Calculated properties

| Formula | Symmetry | System | Functional | Remark | Result | expt. |
|---|---|---|---|---|---|---|
| BaB2SnO6 | R-3 | -1% biaxial strain in the (0001) plane | DFT-r2SCAN | - | atomic volume 13 Å^3/atom | - |
| InCrBi₂O₆ | R3 | - | DFT-PBEsol | - | magnetic moment 0.3 μB per atom | - |
| AuCo₂MnN | P4/mmm | on the lattice of MnCo2CuN | PBEsol+DMFT | - | computed band gap 0.0 eV | - |
| Zn₃PbS₂Se₂ | Pm | - | MGGAC | - | mh* (harmonic average over directions) 0.729 m0 | - |
| ZnMg₅ | P6̄m2 | - | LAK | - | computed band gap 0.0 eV | - |
| Cs2CuAuCl6 | I4/mmm | - | DFT-HSE06 | doubtful: two programs disagree under PBEsol | computed band gap 1.5 eV | - |
| barium gadolinium tantalate (Ba₂GdTaO₆) | Fm3̄m | - | DFT-PBEsol | - | magnetic moment 0.7 μB per atom | - |
| LiInS2 | P3m1 | - | SOGGA | - | formation energy -0.9 eV/atom | - |
| Ir₂CoScB₂ | Cccm | +2% biaxial strain in the (010) plane | DFT-r2SCAN | - | atomic volume 12 Å^3/atom | - |
| ZnCdSi₂Sb₂P₂ | C2 | - | SevenNet-l3i5 (machine-learned potential) | - | B0 58 GPa | - |
| GaBr₂I | P6₃/mmc | - | DFT-PBEsol | - | electron effective mass m* 0.50 m0 | - |
| MnFeZnAl3 | I4/mmm | - | PBEsol+SOC | - | density of states N(E) averaged over approximately EF ± 0.4 eV 0.744 states/eV per atom; largest on-site spin moment 1.283 Bohr magnetons; magnitude of the largest atomic orbital magnetic moment 0.030 Bohr magnetons | - |
| Tl₂SeI₄ | I4/mmm | - | PET-OMAD-S (machine-learned potential) | without LO-TO splitting | maximum zone-center phonon frequency (no LO-TO splitting) 153 cm⁻¹ | - |
| AlKS₂ | R3̄m | - | WC | - | B0 58 GPa | - |
| Zn₃Hg₃S₅Se | P3m1 | - | PET-OMAD-S (machine-learned potential) | - | formation energy -0.5 eV/atom | - |
| silver(III) oxide (Ag₂O₃) | Fdd2 | -2% biaxial strain in the (100) plane | optB88-vdW | doubtful: it relaxed to a cell whose proportions differ from the given one's by over 8% | atomic volume 12 Å^3/atom | unstrained Ag2O3 (Fdd2): volume = 12.36 Å³/atom (diffraction) |
| Ru₃Hf₅ | P4/mmm | - | DFT-r2SCAN | - | min. optical phonon freq. at Γ (imag. as negative) 51.20 cm⁻¹ | - |
| W₃Ta₂Zr | P2/m | - | DFT-r2SCAN | - | density of states N(E) averaged over approximately EF ± 0.2 eV 0.966 states/eV per atom; intraband plasma frequency ωp (isotropic average) 6.491 eV; ⟨ρλ⟩ (orientational average) 7.092 10⁻¹⁶ Ω m² | - |
| KCs₃S₂ | P4̄m2 | - | MS2 | - | computed min. direct gap 2.400 eV | - |
| BaCa₂PBi | P4mm | - | DFT-PBEsol | doubtful | mh* (harmonic average over directions) 0.780 m0 | - |
| SnIn | P4/mmm | +2% uniaxial strain along [100] | r2SCAN+SOC | - | computed band gap 0.0 eV | unstrained SnIn (phase not stated): band gap = 0 eV (a metal, no gap) |
| 4H-germanium | - | -2.4% uniaxial strain along [11-20] | GFN1-xTB (tight binding) | - | E_strain 4.207 meV per atom; uniaxial normal stress (compression negative) -2.373 GPa | - |
| ZnCa₃O₄ | Cmmm | -0.8% uniaxial strain along [001] | DFT-HSE06 | - | computed band gap 4.6 eV | - |
| Co₂CaGe₂ | I4/mmm | - | HSEsol | - | density of states N(E) averaged over approximately EF ± 0.2 eV 0.215 states/eV per atom | - |